First-principles data

HSE run on Ge2HfNi2 (P4/nmm), (100) slab, 5.6 Å thick film finished: theoretical VBM–CBM gap = 0.00 eV
HSE run on Ti2TaMo3, (110) film, about 9 Å thick, with Nb for the outermost Ti finished: theoretical VBM–CBM gap = 0.00 eV
r²SCAN+D4+SOC run on Br2CsI (R-3m), (10-10) slab, 7.4 Å thick film finished: theoretical VBM–CBM gap = 1.99 eV
HSE run on BHf4In2N (P-3m1), (10-10) slab, 11.5 Å thick film finished: theoretical VBM–CBM gap = 0.00 eV
WC run on Ca3Ge2Sr (Pmc21) finished: theoretical VBM–CBM gap = 0.44 eV
r²SCAN run on NiSi (Pmmn), (001) slab, 9.4 Å thick film finished: theoretical VBM–CBM gap = 0.00 eV [observed: bulk NiSi (Pnma): band gap 0 eV (a metal, no gap)]
optB88-vdW run on Zr2NbPd (P4/mmm), (110) surface, 9.5 Å film finished: theoretical VBM–CBM gap = 0.00 eV
HSE run on AuCu2Y3 (P4/mmm) finished: theoretical VBM–CBM gap = 0.00 eV